Simulation summary

Calculations on NaBaZrBiO$_6$ in F$\bar{4}$3m, cubic (on the lattice of NaBaZrNbO6) with DFT-LDA yield an average nearest-neighbour interatomic distance of 2.188 Å and an average Bi-site bond length (6 nearest neighbors) of 2.033 Å. Calculations on Pb2HfSnO6 in P4/mmm with MACE-MPA-0 (machine-learned potential) yield a minimum optical phonon frequency ω$_{min}$ at the Γ point (imaginary modes negative) of -139.4 cm-1. Calculations on trigonal Se in P3221 with r²SCAN+D3(BJ) yield a volume per atom of 27.0 A^3/atom. When it is measured, the volume is 27.26 Å³/atom (diffraction). Calculations on Zr$_2$CN in C2/m, monoclinic (+3.6% biaxial strain in the (001) plane, other dimensions held) with r²SCAN yield a N(E) within ~0.2 eV of E$_F$ of 0.263 states/eV per atom, an E$_{strained}$ − E$_{unstrained}$ of 55.75 meV/atom and a half-trace of the in-plane stress tensor (compression negative) of 18.18 GPa. Calculations on beta-silicon nitride (started as P63) with PET-OMat-S (machine-learned potential) yield an arithmetic mean of the Voigt and Reuss shear moduli of 117.7 GPa, a Young's modulus (Voigt–Reuss–Hill average) of 301.8 GPa, an elastic stiffness c11 of 399.7 GPa, an elastic stiffness c12 of 174.9 GPa, an elastic stiffness c13 of 106.2 GPa and an elastic stiffness c33 of 506.9 GPa. Experimentally, Si3N4 (P63/m) has a shear modulus of 122 GPa (ceramic, 298 K, hot-pressed with Y2O3 sintering aid), a Young's modulus of 310 GPa (β, ceramic, isotropic polycrystal), a C11 of 433 GPa (β, single crystal), a C12 of 195 GPa (β, single crystal), a C13 of 120 GPa (β, whiskers) and a C33 of 574 GPa (β, single crystal). With GGA-PBEsol, we obtain for L12 TiPd$_3$ (on the lattice of TiZn3) an average v$_F$ of 2.553 10⁵ m/s. Calculations on an ultrathin sheet of ZrSnSe$_3$Te (on the lattice of ZrTiSe3Te) with GGA-PBEsol yield a N(E) within ~0.2 eV of E$_F$ of 0.201 states/eV per atom. With PBE+D3(BJ), we obtain for AlB5P6 in P-62m (at 6 GPa) (remark: doubtful) a N(E) within ~0.4 eV of E$_F$ of 0.118 states/eV per atom. Calculations on Ni in Fm-3m (+0.8% biaxial strain in the (111) plane) with GGA-PBEsol yield a N(E) within ~0.2 eV of E$_F$ of 1.757 states/eV per atom, an average v$_F$ of 2.755 10⁵ m/s, a spin polarisation in the vicinity of the Fermi level of -79.52 % and a maximum local spin moment of 0.632 Bohr magnetons. Measurements on unstrained Ni (fcc, Fm-3m) find an ordered moment of 0.6 μB (for Ni, 0 K, neutron diffraction). Calculations on MgZnHf$_2$O$_6$ in R3, rhombohedral with MACE-MPA-0 (machine-learned potential) yield a volume per atom of 11.9 A^3/atom. With PBEsol+D3(BJ), we obtain for Ga$_6$AlSb$_2$As$_5$ in Cm, monoclinic a reciprocal of the direction-averaged inverse hole effective mass of 0.075 m₀. Calculations on HfZrSi$_2$O$_8$ in I$\bar{4}$m2, tetragonal (at 20 GPa) with WC yield a calculated direct gap E$_g$,dir of 5.513 eV. With SevenNet-l3i5 (machine-learned potential), we obtain for ordered Mg$_{0.5}$Zn$_{0.5}$F$_2$ in Cmmm, orthorhombic a volume per atom of 11.8 A^3/atom. Calculations on ordered HgSe$_{0.25}$Te$_{0.75}$ in P3m1, trigonal with PET-OMAD-S (machine-learned potential) yield a bulk modulus B$_0$ of 42 GPa. With GFN1-xTB (tight binding), we obtain for B$_4$NP$_3$ in R3m, rhombohedral a volume per atom of 10.5 A^3/atom. With GGA-PBEsol, we obtain for Ag$_4$HfS$_4$ in I$\bar{4}$2m, tetragonal (remark: doubtful: it includes the strain energy of another functional's geometry) a formation energy per atom of -0.50 eV/atom. With GGA-PBE, we obtain for K$_5$Ag$_3$ in P3m1, trigonal a volume per atom of 52.3 A^3/atom. Calculations on ordered AlP$_{0.5}$As$_{0.5}$ in R3m, rhombohedral with GGA-PBEsol yield a formation energy per atom of -0.50 eV/atom. Calculations on tetragonal SiS2 in I-42d (-4.5% uniaxial strain along [100]) with DFT-LDA yield a minimum optical phonon frequency ω$_{min}$ at the Γ point (imaginary modes negative) of 119.2 cm-1. With PW91, we obtain for magnesium phosphide in P$\bar{3}$m1, trigonal a reciprocal of the direction-averaged inverse hole effective mass of 0.290 m₀, an arithmetic mean of the Voigt and Reuss shear moduli of 27.83 GPa, a Young's modulus (Voigt–Reuss–Hill average) of 72.33 GPa, an elastic stiffness c11 of 112.6 GPa and an elastic stiffness c12 of 47.08 GPa. With HSE06@PBE, we obtain for Hf$_2$Si$_2$SO$_7$ in Cm, monoclinic (+5.4% shear strain between [100] and [010]) a calculated E$_g$ of 4.94 eV. Calculations on FeCo$_2$Si in Fm$\bar{3}$m, cubic (-0.5% biaxial strain in the (001) plane) with GGA-PBE yield a net spin moment of 1.36 μB per atom. As measured, unstrained FeCo2Si (Fm-3m) has a saturation moment per atom of 1.468 μB. With PBE+U, we obtain for Fe2S3O9 in P63/m a net spin moment of 0.00 μB per atom. Calculations on Pt3SSe5 in P3m1 (+1% biaxial strain in the (0001) plane) with rev-vdW-DF2 yield a volume per atom of 20.2 A^3/atom.